Computed values

Task: estimate the PBE result for ferrous sulfide in P63/mmc, no. 194.
Answer: mean atomic volume 12.3 A^3/atom
Experiment gives FeS (P63/mmc) a volume of 14.47 Å³/atom (diffraction).

Q: What does PET-MAD-S 1.6+D3(BJ) (machine-learned potential) give for Mo4Se5S3 in Cm, no. 8 (-1% [010] uniaxial strain)?
A: The mean atomic volume is 19.6 A^3/atom.